DFT results

tetragonal ScCa2AsO6 [I4/m] by CHGNet 0.3.0+D3(BJ) (machine-learned potential) → volume 11 Å3/atom
monoclinic ordered In0.5Ga0.5As [Cm], Cm atomic arrangement with 61% mixed pairs by DFT-r2SCAN → E_form -0.4 eV atom⁻¹
tetragonal TaRuSr2O6 [P4/mmm], uniaxial [110] strain of +2.25% by SevenNet-l3i5 (machine-learned potential) → E_strain 3.676 meV atom⁻¹, tension-positive uniaxial stress 4.035 GPa
hexagonal mercury sulfide (HgS) [P6_3mc], uniaxial [11-20] strain of -1% by DFT-PBEsol → calculated bandgap 0.0 eV [experiment: unstrained HgS (P3121): band gap 2.0 eV (red form)]
La2MnAlO6 [P4/mmm] by SCAN → magnetic moment per atom 0.4 μB per atom
TiMoN2 [P-3m1], on the lattice of ZrMoN2 by DFT-PBE (remark: doubtful) → mean density of states in a window of roughly ±0.2 eV centred on EF 0.347 states/eV per atom
orthorhombic perovskite barium titanate, uniaxial [010] strain of +2% by DFT-PBE (remark: without LO-TO splitting) → highest Γ-point phonon frequency 565 cm⁻¹ [experiment: unstrained BaTiO3 (Amm2): highest zone-centre phonon 532 cm⁻¹ (Raman scattering)]
tetragonal SnZnAu2Se4 [I-42m] by rev-vdW-DF2 (remark: doubtful: it includes the strain energy of another functional's geometry) → E_form -0.2 eV atom⁻¹
AlTa3C2 MAX phase by DFT-r2SCAN → mean density of states in a window of roughly ±0.4 eV centred on EF 0.172 states/eV per atom
trigonal PbSiC2 [P3m1], P3m1 atomic arrangement with 25% mixed pairs by DFT-PBE → E_form 0.9 eV atom⁻¹
trigonal ordered Zn0.25Cd0.75Se0.5Te0.5 [P3m1] by SevenNet-0 (machine-learned potential) → bulk modulus B0 40 GPa
orthorhombic ordered Mg0.75Cd0.25Se0.5Te0.5 [Pmmm] by MS2 → calculated smallest valence-to-conduction band gap at the same k-point 0.586 eV
Y6ScAlN8 [C2/m], -2% uniaxial strain along [001] by DFT-PBEsol → volume 13 Å3/atom
rhombohedral CoRuSi4 [R-3m] by DFT-r2SCAN → E_form -0.3 eV atom⁻¹
cubic ordered CuZnAs0.25P0.75 [P-43m], -3% isotropic strain within the (001) plane by r2SCAN+rVV10 (remark: doubtful) → E_strain 9.882 meV atom⁻¹
rhombohedral WLa2S6 [R-3] by PET-OMAD-S (machine-learned potential) → elastic tensor component C44 11.02 GPa
ordered InSe0.5S0.5, free-standing 2D crystal by DFT-PBEsol → wavenumber of the lowest-lying optical phonon at the Brillouin zone centre (negative if imaginary) 41.02 cm⁻¹
hexagonal ordered CuS0.5Se0.5 [P-6m2] by DFT-PBE → elastic tensor component C44 -5.93 GPa
β-tin nitride [P6_3/m], -2% isotropic strain within the (0001) plane by DFT-r2SCAN → lattice constant a 8.680 Å, c 3.481 Å, ρ 6.027 g/cc, mean nearest-neighbor separation 2.017 Å, shortest N nearest-neighbour distance 2.006 Å, longest N–X distance (X = first-shell neighbor) 2.047 Å [experiment: unstrained Sn3N4 (γ, spinel, Fd-3m): density 7.42 g/cm³]
cubic hafnium nitride (HfN) [Fm-3m], fixed TiN cell by MACE-MPA-0 (machine-learned potential) → polycrystalline longitudinal sound velocity 7.237 km s⁻¹, S-wave velocity of the polycrystalline material 3.680 km s⁻¹, θD from the mean sound velocity 579.2 K [experiment: unstrained HfN (B1, Fm-3m): Debye temperature 421 K (calorimetric, computed per mole of metal atoms only, low-temperature specific heat)]
hexagonal Pd2LaSi3 [P6/mmm], fixed LaPd2Ga3 cell by DFT-r2SCAN → mean density of states in a window of roughly ±0.2 eV centred on EF 0.388 states/eV per atom
monoclinic VBiS4 [P2/m] by PBE+D3(BJ) → E_form -0.6 eV atom⁻¹
Hf3S4Se2 [P-3m1], -1% biaxial strain in the (0001) plane by PBE+D3(BJ) → wavenumber of the lowest-lying optical phonon at the Brillouin zone centre (negative if imaginary) 20.76 cm⁻¹
GeSi4 [Cm], -0.5% biaxial strain in the (100) plane by Tersoff (force field) → E_strain 0.602 meV atom⁻¹, average in-plane stress (σxx + σyy)/2 (tensile > 0) -0.953 GPa
In4GaP2As3 [R3m], +1% biaxial strain in the (11-20) plane by GFN1-xTB (tight binding) → E_strain 1.456 meV atom⁻¹, average in-plane stress (σxx + σyy)/2 (tensile > 0) 0.920 GPa
CoAl2O4 [Fd-3m] by PET-OMat-S (machine-learned potential) (remark: not the ground state) → volume 10 Å3/atom
CdCuO2 [R3m] by DFT-PBE → E_form -0.6 eV atom⁻¹
monoclinic sodium ferrite (NaFeO2) [C2/m] by SevenNet-0+D3(BJ) (machine-learned potential) → volume 11 Å3/atom [experiment: NaFeO2 (Pna21): volume 13.60 Å³/atom (diffraction)]
trigonal AlGaNAs [P3m1] by LAK → mean density of states in a window of roughly ±0.2 eV centred on EF 0.056 states/eV per atom
NiSi2 [Fm-3m], +1.5% biaxial strain in the (111) plane by CHGNet 0.3.0 (machine-learned potential) → E_strain -2.741 meV atom⁻¹, average in-plane stress (σxx + σyy)/2 (tensile > 0) 0.170 GPa
orthorhombic Cs2Se3 [Cmc2_1] by GLLB-SC → hole eff. mass (directional harmonic avg.) 3.069 mₑ
Cd3Zn3S5Se [Cm], +1% biaxial strain in the (001) plane by DFT-PBEsol → volume 23 Å3/atom